sodium calcium cesium chloride NaCa2CsCl6 (R3, rhombohedral) / SCAN / effective mass of electrons: 0.45 m₀
gallium aluminum phosphide Ga3AlP4 (P3m1, trigonal) / r2SCAN0 / calculated lowest direct band-gap energy E_dir: 3.258 eV
RhClIBr (C2, monoclinic) / r2SCAN+D3(BJ)-ATM / average volume per atom: 27.8 Å³ per atom
Sr2ZnWO6 (I4/m) / HSE / average volume per atom: 12.5 Å³ per atom [experiment: Sr2ZnWO6 (Fm-3m): volume = 12.59 Å³/atom (diffraction)]
Sc2GaAl2N5 (I-4m2), on the lattice of In2GaAl2N5 / GGA-PBEsol / calculated lowest direct band-gap energy E_dir: 2.352 eV
Ga2TaSbO8 (Cmmm, orthorhombic) / r²SCAN / lowest Γ-point phonon frequency excluding acoustic modes (imaginary reported as negative): 60.87 1/cm / orientationally averaged electronic relative permittivity εr,∞: 4.421 / isotropically averaged refractive index n(λ → ∞): 2.103
MgCdS2 (R3m) / revTPSS / average volume per atom: 24.3 Å³ per atom
Ir5Cd (P4/mmm) / optB88-vdW / average volume per atom: 15.3 Å³ per atom
magnesium mercury sulfide MgHgS2 (C2/m, monoclinic) / GGA-PBEsol / calculated density: 5.552 g/cc / average nearest-neighbor distance: 2.395 angstrom / cell parameter a: 6.954 angstrom / b lattice parameter: 3.767 angstrom / conventional unit-cell parameter β: 91.04 degrees / average distance from the S site to its 4 nearest neighbors: 2.534 angstrom
CsNaH2I4 (I422, tetragonal) / TPSSh / calculated bandgap: 3.88 eV
TiSe (titanium monoselenide) (Pnma, orthorhombic) / HSE12 / electronic DOS in a window of about ±0.4 eV centered on the Fermi energy: 0.328 states/eV per atom
Ge4SnTe5 (R-3m, rhombohedral) / HLE17 / harmonic mean of the directional hole effective masses: 0.075 m₀
Ti-W-Al compound Ti2WAl3 (P-3m1, trigonal) / r²SCAN / calculated density: 6.394 g/cc / average nearest-neighbor distance: 2.657 angstrom / cell parameter a: 4.464 angstrom / lattice parameter c: 5.425 angstrom / average distance from the W site to its 14 nearest neighbors: 2.879 angstrom
hexagonal GaTe (P63/mmc) / rMS-RPBEl / calculated lowest direct band-gap energy E_dir: 0.908 eV [experiment: GaTe (P63/mmc): smallest direct gap = 1.45 eV (film, optical transmission)]
Li3Ag2AuAt6 (P31m) / r2SCAN+SOC / calculated lowest direct band-gap energy E_dir: 0.601 eV
Al-Sc-In compound AlSc2In (Pmmm, orthorhombic), lattice fixed to that of MgSc2In / GGA-PBEsol / electronic DOS in a window of about ±0.2 eV centered on the Fermi energy: 0.929 states/eV per atom / mean Fermi speed: 2.626 10⁵ m/s / polarization-averaged intraband plasma energy: 3.401 eV / orientation-averaged ρλ product: 16.45 10⁻¹⁶ Ω m²
Co-Ag-Al compound Co2AgAl3 (P4/mmm, tetragonal) / r2SCAN+rVV10 / ρλ along the c-axis: 11.23 10⁻¹⁶ Ω m²
V-Ni compound V3Ni2 (I4/mmm, tetragonal) / HSE / heat of formation: -0.11 eV atom⁻¹
Rh-In compound Rh2In3 (P-3m1, trigonal), P = 8 GPa / HSE / electronic DOS in a window of about ±0.2 eV centered on the Fermi energy: 0.495 states/eV per atom
rubidium potassium thallium chloride RbK2TlCl4 (P2/m, monoclinic) / vdW-DF-cx / heat of formation: -1.99 eV atom⁻¹
Pb5S3Se2 (R-3m, rhombohedral), -1.5% uniaxial deformation along [0001] / r²SCAN / average volume per atom: 27.6 Å³ per atom
calcium manganese rhodium phosphide CaMnRhP2 (I-4m2, tetragonal), +1% uniaxial deformation along [100] / mBEEF / electronic DOS in a window of about ±0.2 eV centered on the Fermi energy: 0.353 states/eV per atom / strain energy: 0.904 meV/atom / uniaxial stress (tension positive): 2.423 GPa
Hg2Zn3S2Se3 (R3m, rhombohedral) / GGA-PBEsol (remark: without LO-TO splitting) / maximum zone-center phonon frequency (no LO-TO splitting): 318 1/cm
Ti-Ru-Al compound Ti2Ru3Al (Cmmm, orthorhombic) / GGA-PBEsol / electronic DOS in a window of about ±0.2 eV centered on the Fermi energy: 0.479 states/eV per atom / polarization-averaged intraband plasma energy: 4.466 eV / orientation-averaged ρλ product: 12.29 10⁻¹⁶ Ω m²